{"formula": "zirconium orthogermanate", "sg": "I41/amd, tetragonal", "case": "+1% biaxial strain in the (001) plane", "xc": "HSE06", "calculated lowest direct bandgap [eV]": 6.290}
{"formula": "Cd3GeN", "sg": "Pm-3m, cubic", "xc": "PET-MAD-S 1.6 (machine-learned potential)", "formation energy [eV/atom]": 0.48}
{"formula": "Sn2TiS3Se3", "sg": "P3m1, trigonal", "case": "at 1 GPa", "xc": "r2SCAN+rVV10", "volume [Å^3/atom]": 22.7}
{"formula": "ZnAl2SeTe3", "sg": "P1", "xc": "SG4", "formation energy [eV/atom]": -0.44}
{"formula": "Ba2InO3Br", "sg": "P4/nmm", "case": "+2% biaxial strain in the (001) plane, other dimensions held", "xc": "r2SCAN+D3(BJ)", "wavenumber of the lowest-lying optical phonon at the Brillouin zone centre (negative if imaginary) [cm-1]": 37.40, "orientationally averaged electronic relative permittivity εr,∞": 3.984, "mean long-wavelength refractive index": 1.996}
{"formula": "AlGa3Se4", "sg": "C2", "xc": "r²SCAN", "ρ_calc [g/cc]": 4.752, "average distance from each atom to its closest neighbor [Å]": 2.440, "lattice parameter a [Å]": 6.805, "b-axis lattice constant [Å]": 8.942, "lattice constant c [Å]": 6.809, "interaxial angle β in the conventional cell [deg]": 111.4}
{"formula": "In2Al3As4Sb", "sg": "Cm, monoclinic", "xc": "r²SCAN", "formation energy [eV/atom]": -0.46}
{"formula": "CaAu2Ge2", "sg": "I4/mmm, tetragonal", "xc": "HSE06", "volume [Å^3/atom]": 20.5, "lab value": "volume = 20.08 Å³/atom (diffraction)"}
{"formula": "VTa2Mo", "sg": "P4/mmm, tetragonal", "xc": "N12", "average DOS within approximately ±0.2 eV of the Fermi level [states/eV per atom]": 1.244, "mean Fermi speed [10⁵ m/s]": 4.468, "elastic stiffness coefficient c11 [GPa]": 346.7, "elastic stiffness coefficient c12 [GPa]": 155.9, "elastic stiffness coefficient c13 [GPa]": 149.1, "elastic stiffness coefficient c33 [GPa]": 351.6}
{"formula": "Ta3Nb3As3Sb2P", "sg": "C2", "case": "-1.5% biaxial strain in the (001) plane", "xc": "GGA-PBEsol", "volume [Å^3/atom]": 17.6}
{"formula": "BaSr2CaPd", "sg": "P4/mmm", "xc": "r²SCAN", "volume [Å^3/atom]": 43.9}
{"formula": "Ir2Mg3", "sg": "P-3m1, trigonal", "xc": "vdW-DF-C09", "average DOS within approximately ±0.2 eV of the Fermi level [states/eV per atom]": 0.873}